Simulation summary

compound; symmetry; system; theory; remark; result; experimental value
HAlO2; -; free-standing 2D crystal, +2.4% uniaxial strain in its plane, at right angles to a shortest lattice vector, other dimensions held; DFT (PBEsol); -; "mh* (harmonic average over directions) 0.744 m_e; strain-induced change in total energy 3.569 meV atom⁻¹; in-plane uniaxial stress (+ tensile, − compressive) 3.664 N/m"; -
Pd3Ni3Mn2N2; P4mm; -; DFT (PBE); -; "density of states N(E) averaged over approximately EF ± 0.2 eV 0.659 states/eV per atom; spin polarization P close to the Fermi level -44.26 %; maximum local spin moment 4.173 Bohr magnetons"; -
Ca2OCl2; Cmmm; -; r2SCAN meta-GGA; -; cell volume per atom 20.8 A^3/atom; -
Bi3ScO6; P3m1; -; HSEsol; -; computed minimum vertical band gap 2.521 eV; -
LaGa2; P6/mmm; +0.5% biaxial strain in the (0001) plane; DFT (PBEsol); doubtful; out-of-plane strain ε⊥ for the (0001) orientation -0.392 %; -
CuPt-ordered GaAlAs2; R3m; +1.2% biaxial strain in the (0001) plane; DFT (PBE); -; "strain-induced change in total energy 2.957 meV atom⁻¹; mean in-plane stress (negative in compression) 1.709 GPa"; -
Ca4ZnO5; I4/mmm; +1.6% uniaxial strain along [001]; rigid-ion Morse (force field); -; "strain-induced change in total energy 2.397 meV atom⁻¹; longitudinal stress in uniaxial tension (+) or compression (−) 3.618 GPa"; -
Al3PAs2; I-4m2; -0.75% uniaxial strain along [100]; HSE06@PBE; -; computed minimum vertical band gap 2.505 eV; -
zinc-blende CdS; F-43m; -; GW (G0W0@PBE); -; computed minimum vertical band gap 2.209 eV; band gap = 2.42 eV (sphalerite, 298 K)
AgFeC2O6; R-3; -1% uniaxial strain along [0001]; PET-OMat-S (machine-learned potential); "not the ground state; without LO-TO splitting"; highest optical phonon frequency at Γ 1354 1/cm; -
KLi4NbO5; P-1; +3% biaxial strain in the (001) plane; DFT (PBEsol); -; cell volume per atom 11.3 A^3/atom; -
TiSiC2; P3m1; -; PET-MAD-S 1.6 (machine-learned potential); -; bulk elastic modulus 182 GPa; -
L12 Fe3Pt; -; -; MACE-MPA-0 (machine-learned potential); -; bulk elastic modulus 168 GPa; -
K2NiF4-type Ca2SiO4; -; -; SevenNet-0 (machine-learned potential); -; cell volume per atom 10.8 A^3/atom; Ca2SiO4 (P21/c): volume = 12.37 Å³/atom (diffraction)
TiVMn2B2; Fmm2; +3% shear strain between [010] and [100]; DFT (PBEsol); -; "average nearest-neighbor distance 2.179 Å; shortest V–neighbor distance in the first coordination shell 2.207 Å; d_max from V to its first coordination shell 2.826 Å"; -
LaYAl2O6; R32; -1% uniaxial strain along [0001]; HSE06@PBE; -; computed minimum vertical band gap 6.714 eV; -
HfS2; -; free-standing 2D crystal, +1.5% biaxial strain in its plane; r2SCAN meta-GGA; without LO-TO splitting; highest optical phonon frequency at Γ 320 1/cm; -
sphalerite ZnTe; -; +1.5% biaxial strain in the (110) plane; GW (G0W0@PBE); -; computed band gap Eg 2.04 eV; unstrained ZnTe (F-43m): band gap = 2.26 eV (bulk)
Au2ScGaS4; P-3m1; -; SevenNet-0 (machine-learned potential); -; enthalpy of formation -0.83 eV per atom; -
Sn2Ge5Si; Ama2; -; GFN1-xTB (tight binding); -; cell volume per atom 25.7 A^3/atom; -
SiSn; Imm2; +1% uniaxial strain along [100]; GFN1-xTB (tight binding); -; cell volume per atom 27.3 A^3/atom; -
epsilon-InSe; -; +3% biaxial strain in the (0001) plane, other dimensions held; PBE+D3(BJ); -; softest optical mode frequency at q = 0 (negative if unstable) 17.22 1/cm; -
cubic LaAlO3; Pm-3m; +4.5% biaxial strain in the (111) plane, other dimensions held; PET-MAD-S 1.6 (machine-learned potential); without LO-TO splitting; highest optical phonon frequency at Γ 560 1/cm; -
Mg2Hg2Se3Te; P3m1; -; PBE0; -; computed minimum vertical band gap 1.440 eV; -
CsVBr3; P63/mmc; +4.5% biaxial strain in the (10-10) plane; HSE06+D3(BJ); not the ground state; computed band gap Eg 3.48 eV; -
InVC2; P3m1; P3m1 order with 20% unlike pairs; DFT (PBE); doubtful: a label or description may not fit the structure that was computed; density of states N(E) averaged over approximately EF ± 0.4 eV 0.388 states/eV per atom; -
GePtS2Se2; P2/m; on the lattice of HfPtS2Se2; HSEsol; -; computed minimum vertical band gap 1.001 eV; -
CuAl2-type CrSb2; -; spins alternating (001) planes; revTPSS; -; computed band gap Eg 0.00 eV; CrSb2 (marcasite, Pnnm): band gap = 0.07 eV
EuCaTi2O6; P4/mmm; on the lattice of EuSrTi2O6; DFT (PBEsol); -; "average nearest-neighbor distance 2.101 Å; mean bond length between the Ca site and its 12 nearest neighbours 2.751 Å"; -
Cu4BN2Cl; P4/mmm; -; MACE-MPA-0 (machine-learned potential); -; "VRH shear modulus G 17.49 GPa; Young's modulus (Voigt–Reuss–Hill average) 48.60 GPa; elastic constant C11 133.0 GPa; elastic constant C12 65.14 GPa; elastic constant C13 44.22 GPa; elastic constant C33 100.4 GPa"; -
ZnSnN2; R3m; +0.75% biaxial strain in the (11-20) plane; PBE+D3(BJ); -; cell volume per atom 14.1 A^3/atom; -
SnCd2Se3; I4/mmm; -2.4% biaxial strain in the (100) plane; DFT (PBE); -; cell volume per atom 24.4 A^3/atom; -